Hf$_{2}$SnSrO$_{6}$ (P4/mmm) by SevenNet-l3i5 (machine-learned potential) => lowest q = 0 optical phonon frequency ν$_{opt}$ (minus sign if imaginary) -134.8 1/cm
CuNi (Pm-3m) by r2SCAN => mean Fermi velocity ⟨v$_{F}$⟩ 2.256 10⁵ m/s, maximum local spin moment 0.270 μ_B
Ta6NbC7 (Immm) by r2SCAN => longest Ta bond length in the first coordination shell 2.237 Å
PbGaSnH (P3m1) by LDA (remark: doubtful) => density of states within about 0.2 eV of the Fermi energy 0.167 states/eV per atom
Ga$_{2}$B$_{2}$N$_{3}$Sb (Pmm2) by LDA => enthalpy of formation 0.07 eV atom⁻¹
ordered Ga$_{0.75}$Al$_{0.25}$As (Cm), +1.5% uniaxial strain along [001] by PBEsol => electron effective mass 0.05 m_0
Gd2CoIn8 (P4/mmm) by PBE+U => total magnetic moment per atom 0.00 Bohr magnetons per atom
NiCoFe$_{2}$ (P4/mmm), +0.5% uniaxial strain along [001] by LDA => avg. transverse strain ε$_{T}$ -0.214 %
AlGaInSb$_{3}$ (P3m1) by MACE-MPA-0+D3(BJ) (machine-learned potential) => cell volume per atom 30.6 Å³ per atom
famatinite Cu3SbS4 (I-42m), +1.5% biaxial strain in the (001) plane by r2SCAN => cell volume per atom 19.6 Å³ per atom; vs measured: unstrained Cu3SbS4 (I-42m): volume 19.55 Å³/atom (diffraction)
NiAs-type SnPt (P6$_{3}$/mmc), -1% uniaxial strain along [0001] by PBEsol => cell volume per atom 20.0 Å³ per atom; vs measured: unstrained SnPt (P63/mmc): volume 19.78 Å³/atom (diffraction)
SrPd2As2 (P4/nmm) by PBE => enthalpy of formation -0.76 eV atom⁻¹
Ga$_{6}$Co$_{6}$Mg (P6/mmm) by PBE (remark: doubtful: it includes the strain energy of another functional's geometry) => enthalpy of formation -0.15 eV atom⁻¹
face-centered cubic Pt by rev-vdW-DF2 => density of states within about 0.2 eV of the Fermi energy 1.855 states/eV per atom, mean Fermi velocity ⟨v$_{F}$⟩ 4.134 10⁵ m/s
Ca$_{2}$BaF$_{6}$ (P-3m1), P-3m1 order with 33% unlike pairs by PBEsol+D3 => calculated electronic band gap 6.58 eV
cubic ZrPbO$_{3}$ by r2SCAN => lowest q = 0 optical phonon frequency ν$_{opt}$ (minus sign if imaginary) -134.7 1/cm, average electronic part of the relative permittivity 6.173, isotropically averaged refractive index n(λ → ∞) 2.485, signed birefringence (n$_{ε}$ − n$_{ω}$) 0.000; vs measured: ZrPbO3 (Pbam): electronic permittivity 4.8, refractive index 2.16 (at 589 nm, least principal value)
In6GaAlN8 (Pm), at 12 GPa by PBE (remark: doubtful: the gap is so narrow that the bands may be inverted) => electron effective mass 0.05 m_0
WC-type NbN, at 8 GPa by PBEsol => a 2.910 Å, lattice parameter c 2.837 Å, theoretical density 8.533 g/cm3, average nearest-neighbor distance 2.199 Å, minimum first-shell distance around N 2.199 Å, longest N bond length in the first coordination shell 2.199 Å; vs measured: NbN (P-6m2) at ambient pressure: a = 2.94, c = 2.79 Å (diffraction); NbN (δ, cubic, B1 (rock-salt), Fm-3m) at ambient pressure: density 8.2 g/cm³ (directly measured density)
GaCaSiH (P3m1), on the lattice of CaGaGeH by r2SCAN => harmonic average of the effective mass of holes over crystal directions 0.383 m_0
Ru2IrNiSi8 (R3m), at 15 GPa by PBE => volumetric strain -7.668 %
Cd$_{6}$B$_{2}$C$_{3}$O$_{3}$ (Pmm2) by r2SCAN => calculated electronic band gap 0.00 eV
SnPb3Se2Te2 (C2/m) by PET-OMAD-S (machine-learned potential) (remark: without LO-TO splitting) => highest phonon wavenumber at q = 0 (without LO–TO splitting) 120 1/cm
Ti4CrMoN6 (C2/m) by PBEsol => minimum first-shell distance around Mo 2.142 Å, longest Mo bond length in the first coordination shell 2.173 Å
ordered W$_{0.25}$Mo$_{0.75}$S$_{2}$ (P-6m2), -2.4% biaxial strain in the (0001) plane, other dimensions held by rVV10 => calculated E$_{g}$ (direct) 1.689 eV
WNb (Cmmm) by r2SCAN (remark: without LO-TO splitting) => highest phonon wavenumber at q = 0 (without LO–TO splitting) 231 1/cm
KBiS2 (Imma) by MACE-MPA-0+D3(BJ) (machine-learned potential) => total-energy difference E − E(ordered R-3m) 117.1 meV/atom
Ta$_{2}$ZrHfSi$_{4}$ (Pm) by PBE => enthalpy of formation -0.65 eV atom⁻¹
ordered Nb$_{0.5}$Ta$_{0.5}$Si (Pmmm) by PET-OMat-S (machine-learned potential) => K$_{0}$ 165 GPa
Ca2Hg2CS (P-6) by PET-OMat-S (machine-learned potential) => cell volume per atom 21.3 Å³ per atom
ordered In$_{0.6}$Al$_{0.4}$N (R3m) by PBE => enthalpy of formation -0.35 eV atom⁻¹
Ti$_{6}$ZrN$_{7}$ (C2/m), -1.6% biaxial strain in the (001) plane by vdW-DF-cx => density of states within about 0.4 eV of the Fermi energy 0.403 states/eV per atom
AgNO$_{3}$ (R3c) by PBEsol => a 5.094 Å, lattice parameter c 16.95 Å, theoretical density 4.443 g/cm3, average nearest-neighbor distance 1.491 Å, minimum first-shell distance around N 1.263 Å, longest N bond length in the first coordination shell 1.263 Å; vs measured: a = 5.16, c = 16.58 Å (diffraction structure determination); AgNO3 (Pbca): density 4.35 g/cm³ (298 K)